First-principles data

In the lab, unstrained BaSb2O6 (P-31m) shows a = 5.304, c = 5.76 Å (294 K, diffraction). DFT-PBEsol gives trigonal BaSb2O6 (barium antimonate) in P-31m, no. 162 ((11-20)-plane biaxial strain: -1.2%) a lattice constant a of 5.300 Å, a lattice constant c of 5.681 Å, a density of 5.669 g/cm³, a mean distance to the nearest neighbour of 2.077 Å, a shortest distance from Ba to its first shell of neighbours of 2.666 Å and a longest distance from Ba to its first shell of neighbours of 2.669 Å.
DFT-PBE predicts that Dy2Ni6Tl3 in R-3c has a lattice constant a of 7.396 Å and a lattice constant c of 24.22 Å.
r²SCAN+rVV10 gives Ge3SiC2 in P3m1 (at 0.5 GPa) a lattice constant a of 3.040 Å, a lattice constant c of 11.40 Å, a density of 4.912 g/cm³, a mean distance to the nearest neighbour of 1.974 Å, a shortest distance from Ge to its first shell of neighbours of 1.973 Å and a longest distance from Ge to its first shell of neighbours of 2.511 Å.
DFT-PBE predicts that monoclinic Ca3Co3Cu5Sn4 in Cc, no. 9 has a lattice constant a of 9.084 Å, a lattice constant b of 15.73 Å, a lattice constant c of 7.643 Å and a β of the conventional cell of 90.10 °.
DFT-PBEsol gives Pb3STe2 in I4/mmm (-2.4% uniaxial strain along [001]) a lattice constant a of 4.458 Å, a lattice constant c of 18.31 Å, a density of 8.295 g/cm³, a mean distance to the nearest neighbour of 2.985 Å, a shortest distance from Te to its first shell of neighbours of 3.115 Å and a longest distance from Te to its first shell of neighbours of 3.183 Å.
DFT-PBEsol gives tetragonal Sr2TiZrO6 in P4/mmm, no. 123 a lattice constant a of 5.653 Å, a lattice constant c of 4.034 Å, a density of 5.285 g/cm³, a mean distance to the nearest neighbour of 2.138 Å, a shortest distance from Sr to its first shell of neighbours of 2.827 Å and a longest distance from Sr to its first shell of neighbours of 2.840 Å.
DFT-PBEsol predicts that orthorhombic SrCaTiMnO6 in Pmmm, no. 47 ((001)-plane biaxial strain: +1.5%) has a lattice constant a of 3.882 Å, a lattice constant b of 5.441 Å, a lattice constant c of 5.322 Å, a density of 4.823 g/cm³, a mean distance to the nearest neighbour of 2.049 Å and a shortest distance from Ti to its first shell of neighbours of 1.936 Å.
DFT-PBE predicts that monoclinic YGaAlN3 in Cm, no. 8 ([100] axis strained uniaxially by -1.5%) has a lattice constant a of 5.768 Å, a lattice constant b of 10.32 Å, a lattice constant c of 5.249 Å, a density of 4.838 g/cm³, a mean distance to the nearest neighbour of 1.977 Å and a shortest distance from Ga to its first shell of neighbours of 1.936 Å.
DFT-PBE gives rhombohedral ordered Ge1.5Si1.5N4 in R-3m, no. 166 a lattice constant a of 5.677 Å, a lattice constant c of 13.99 Å, a density of 5.284 g/cm³ and a mean distance to the nearest neighbour of 1.901 Å.
As measured, unstrained NbP (non-centrosymmetric tetragonal, I41md) has a = 3.335, c = 11.379 Å (300 K, powder XRD). As measured, unstrained NbP (tetragonal, I41md) has a density of 6.5 g/cm³ (298 K). DFT-PBEsol predicts that tetragonal NbP (niobium phosphide) in I4_1md, no. 109 ((001)-plane biaxial strain: +2%) has a lattice constant a of 3.385 Å, a lattice constant c of 11.09 Å, a density of 6.474 g/cm³, a mean distance to the nearest neighbour of 2.529 Å, a shortest distance from Nb to its first shell of neighbours of 2.529 Å and a longest distance from Nb to its first shell of neighbours of 2.555 Å.
DFT (LDA) gives trigonal Cs4WTeO6 in P3, no. 143 a lattice constant a of 6.645 Å, a lattice constant c of 7.838 Å, a density of 5.203 g/cm³ and a mean distance to the nearest neighbour of 2.208 Å.
DFT-PBEsol gives hexagonal Li6NSb in P-6m2, no. 187 a lattice constant a of 4.240 Å, a lattice constant c of 7.330 Å, a density of 2.581 g/cm³ and a mean distance to the nearest neighbour of 2.242 Å.
PBE+D3(BJ) predicts that trigonal ordered MoS0.25Se1.75 in P3m1, no. 156 ((0001)-plane biaxial strain: +1.6%) has a lattice constant a of 3.313 Å, a lattice constant c of 25.13 Å, a density of 6.732 g/cm³, a mean distance to the nearest neighbour of 2.518 Å, a shortest distance from Se to its first shell of neighbours of 2.534 Å and a longest distance from Se to its first shell of neighbours of 2.543 Å.
DFT (LDA) gives monoclinic ordered Hf0.75Zr0.25Se2 in C2/m, no. 12 a lattice constant a of 13.12 Å, a lattice constant b of 7.399 Å, a lattice constant c of 5.831 Å, a density of 7.386 g/cm³, a mean distance to the nearest neighbour of 2.597 Å and a β of the conventional cell of 90.00 °.
Experiment gives CoNi2S4 (spinel, Fd-3m) at ambient pressure a = 9.418 Å. DFT-PBEsol predicts that spinel CoNi2S4 in Fd-3m, no. 227 (P = 4 GPa) has a lattice constant a of 9.160 Å, a density of 5.264 g/cm³, a mean distance to the nearest neighbour of 2.125 Å, a shortest distance from Co to its first shell of neighbours of 2.080 Å, a longest distance from Co to its first shell of neighbours of 2.080 Å and a change in volume of -2.590 %.
DFT-PBEsol gives a sheet of CrOCl a lattice constant a of 3.159 Å, a lattice constant b of 3.836 Å, a mean distance to the nearest neighbour of 2.079 Å and a height between the outermost atoms of 5.045 Å.